{"formula": "sodium sulfate-V", "case": "uniaxial strain ε = +3% along [100]", "experiment": "unstrained Na2SO4 (Fddd): volume 12.67 Å³/atom (diffraction)", "xc": "DFT (LDA)", "V/N [Å^3/atom]": 12.0}
{"formula": "Al₂AsSb", "sg": "P4̄m2", "case": "uniaxial strain ε = -2% along [110]", "xc": "GW (G0W0@PBE)", "calculated band gap [eV]": 1.16}
{"formula": "zirconium titanate", "sg": "Cmmm", "case": "uniaxial strain ε = -1.5% along [001]", "xc": "DFT (PBEsol)", "V/N [Å^3/atom]": 11.5}
{"formula": "beta-Ge3N4", "sg": "P63/m", "case": "+1.5% uniaxial strain along [1-100], other dimensions held", "xc": "DFT (PBEsol)", "average nearest-neighbour interatomic distance [angstrom]": 1.844, "minimum first-shell distance around Ge [angstrom]": 1.843, "distance from Ge to its farthest first-shell neighbor [angstrom]": 1.862}
{"formula": "bismuth oxyselenide", "sg": "I4/mmm", "case": "uniaxial strain ε = -3% along [001]", "xc": "PET-OMAD-S (machine-learned potential)", "lowest optical-branch frequency at the BZ center (negative for an imaginary mode) [cm⁻¹]": 57.87}
{"formula": "MnNiP", "sg": "P6̄2m", "xc": "DFT (PBE)", "E_f [eV/atom]": -0.56}
{"formula": "CaMgH₄", "sg": "P4/mmm", "xc": "DFT (PBEsol)", "V/N [Å^3/atom]": 10.7}
{"formula": "SnGeO₂", "case": "2D sheet, uniaxial Δa/a0 = -1.2%, with a the shortest lattice vector", "xc": "DFT (PBE)", "ionization energy [eV]": 5.45}
{"formula": "Mg₅ZnO₆", "sg": "C2/m", "case": "ε_biax = -1% in the (001) plane", "xc": "PET-MAD-S 1.6 (machine-learned potential)", "strain energy per atom [meV atom⁻¹]": 2.290, "direction-averaged in-plane stress σip (positive for tension) [GPa]": -3.991}
{"formula": "Ca3PCl3", "sg": "Pm-3m", "xc": "DFT (PBEsol)", "harmonic mean of the directional hole effective masses [m_e]": 0.410}
{"formula": "WMo₂N₃", "sg": "P6₃/mmc", "xc": "DFT (PBEsol)", "V/N [Å^3/atom]": 9.9}
{"formula": "Ga4As3P", "sg": "P-43m", "xc": "DFT (PBEsol)", "GH [GPa]": 45.48, "E_VRH [GPa]": 113.0, "c11 [GPa]": 115.5, "c12 [GPa]": 51.69, "c44 [GPa]": 57.68}
{"formula": "CsAgO", "sg": "I4/mmm", "case": "input structure in space group I4/mmm", "xc": "DFT (PBEsol)", "calculated lowest direct bandgap [eV]": 1.412}
{"formula": "cadmium iodide", "case": "2D sheet, +1% in-plane biaxial strain", "xc": "DFT (r2SCAN)", "ionization energy [eV]": 6.76}
{"formula": "MnZnS₂", "sg": "Cm", "case": "ε_biax = +1% in the (010) plane", "xc": "DFT (r2SCAN)", "maximum site-projected spin moment [μ_B]": 4.136}
{"formula": "Na₄NiFe₂O₆", "sg": "C2/m", "xc": "PBE+U", "maximum site-projected spin moment [μ_B]": 2.970}
{"formula": "WMoO6", "sg": "Amm2", "case": "at 1.5 GPa", "xc": "DFT (PBE)", "a [angstrom]": 7.439, "lattice parameter b [angstrom]": 5.529, "unit-cell parameter c [angstrom]": 5.564, "mass density [g/cm3]": 5.454, "average nearest-neighbour interatomic distance [angstrom]": 1.799, "minimum first-shell distance around O [angstrom]": 1.740}
{"formula": "PdNiGeSi", "sg": "Pm", "case": "uniaxial strain ε = +1.6% along [100]", "xc": "DFT (PBEsol)", "distance from Ge to its farthest first-shell neighbor [angstrom]": 2.795, "⟨ε⊥⟩ [%]": -0.780}
{"formula": "Mn₂PtNi₅", "sg": "P4/mmm", "xc": "DFT (LDA)", "total magnetic moment per atom [μ_B/atom]": 1.05}
{"formula": "Rb₂MnOF₄", "sg": "Cmcm", "xc": "PBE+U", "total magnetic moment per atom [μ_B/atom]": 0.00}
{"formula": "B2 cesium chloride", "case": "at 1 GPa", "experiment": "CsCl (Pm-3m) at ambient pressure: band gap 8.3 eV", "xc": "DFT (LDA)", "calculated band gap [eV]": 4.92}
{"formula": "Co₂GeSi", "sg": "P2₁", "case": "ε_biax = -1% in the (001) plane", "xc": "DFT (PBEsol)", "distance from Si to its farthest first-shell neighbor [angstrom]": 2.818, "relative change in the (001) interplanar spacing [%]": 0.959}
{"formula": "CoNi₂B₃", "sg": "Amm2", "xc": "SevenNet-l3i5 (machine-learned potential)", "E_f [eV/atom]": -0.30}
{"formula": "SnGeSi₁₄", "sg": "P4̄2m", "case": "uniaxial strain ε = +4.5% along [001]", "xc": "DFT (r2SCAN)", "a [angstrom]": 5.459, "unit-cell parameter c [angstrom]": 11.54, "mass density [g/cm3]": 2.822, "average nearest-neighbour interatomic distance [angstrom]": 2.398, "minimum first-shell distance around Si [angstrom]": 2.384, "distance from Si to its farthest first-shell neighbor [angstrom]": 2.550}